First-principles data

With PBEsol+D3(BJ), we obtain for Sb2SSe2 (No. 9) a calculated lowest direct band-gap energy E_dir of 0.866 eV. Measurements on Sb2SSe2 (alloy, Pnma) find a band gap of 1.25 eV (nanostructure, optical absorption).
With r2SCAN, we obtain for Ga4B3Sb7 (No. 146) a calculated lowest direct band-gap energy E_dir of 1.095 eV.
With r2SCAN, we obtain for BaSr2AlO4F (I4/mcm) a calculated lowest direct band-gap energy E_dir of 5.181 eV.
With HISS, we obtain for Pb8Cd2SeS5Te4 (No. 8) a calculated lowest direct band-gap energy E_dir of 1.124 eV.
With rSCAN, we obtain for Cs2TaOBr5 (No. 107) (keeping the Cs2TaOCl5 lattice) a calculated lowest direct band-gap energy E_dir of 1.921 eV.
Calculations on Li2SrNb2O7 (I4/mmm) (-0.5% biaxial strain in the (001) plane) with GW (G0W0@PBE) yield a calculated lowest direct band-gap energy E_dir of 3.512 eV.
Calculations on Mg2Zn3SSe4 (R3m) with HSE06 yield a calculated lowest direct band-gap energy E_dir of 2.683 eV.
With DD-RSH-CAM, we obtain for CuC2N3 (No. 63) (applied [001]–[100] shear of +1.2%) a calculated lowest direct band-gap energy E_dir of 4.907 eV and a median photon energy of the optical transitions of 8.485 eV.
Calculations on ε-Bi2O3 (No. 56) with GW (G0W0@r2SCAN) yield a calculated lowest direct band-gap energy E_dir of 3.283 eV and a median photon energy of the optical transitions of 7.060 eV. In the lab, Bi2O3 (β, tetragonal, P-421c) shows a band gap of 2.58 eV.
Calculations on Cu2HgTiS4 (I-42m) with TASK yield a calculated lowest direct band-gap energy E_dir of 0.673 eV.
Calculations on BaAg2GeSSe3 (No. 1) with HSE06 yield a calculated lowest direct band-gap energy E_dir of 1.432 eV and a harmonic average of the effective mass of holes over crystal directions of 0.401 m_0.
Calculations on wolframite-type InNbO4 (-1.6% strain applied along the [100] axis) with PBEsol yield a calculated lowest direct band-gap energy E_dir of 3.400 eV.
Calculations on In3GaAl6As6Sb4 (C2) with HSE06 yield a calculated lowest direct band-gap energy E_dir of 1.385 eV.
Calculations on CaSnC2O6 (R-3) (+3% biaxial strain in the (0001) plane) with GW (G0W0@HSE06) yield a calculated lowest direct band-gap energy E_dir of 6.251 eV.
With PBEsol0+SOC, we obtain for LuAsO3 (R3m) a calculated lowest direct band-gap energy E_dir of 6.461 eV, a Voigt–Reuss–Hill shear modulus of 26.62 GPa, a polycrystalline Young's modulus (Hill) of 72.31 GPa, an elastic stiffness constant C11 of 171.3 GPa, an elastic stiffness constant C12 of 108.5 GPa and an elastic stiffness constant C13 of 57.82 GPa.
Calculations on Mg4SnS3Te2 (No. 160) with r2SCAN+rVV10 yield a calculated lowest direct band-gap energy E_dir of 1.853 eV.
With HSE06, we obtain for NaScPb2O6 (R3) a calculated lowest direct band-gap energy E_dir of 2.082 eV.
Calculations on ordered Y2S0.5Se2.5 (No. 12) with HSE06 yield a calculated lowest direct band-gap energy E_dir of 1.115 eV.
Calculations on CaCd2AsSb (P3m1) (on the lattice of CaMg2AsSb) with HSE06 yield a calculated lowest direct band-gap energy E_dir of 0.497 eV.
With HSE06, we obtain for Sr6TeS4Se (C2/m) a calculated lowest direct band-gap energy E_dir of 3.334 eV and a harmonic average of the effective mass of holes over crystal directions of 0.516 m_0.
Calculations on Rh2O3(II)-type In2O3 with optB88-vdW yield a calculated lowest direct band-gap energy E_dir of 0.976 eV. Measurements on In2O3 (Ia-3) find a band gap of 2.7 eV.
Calculations on BaLi2GeSSe3 (No. 1) with GW (G0W0@r2SCAN) yield a calculated lowest direct band-gap energy E_dir of 3.151 eV.
With evGW0@r2SCAN, we obtain for CsK2Ag3C6 (No. 12) a calculated lowest direct band-gap energy E_dir of 4.787 eV.
Calculations on In5GaP4Sb2 (No. 25) ((010) in-plane biaxial strain of -1.6%) with M06-HF yield a calculated lowest direct band-gap energy E_dir of 5.055 eV.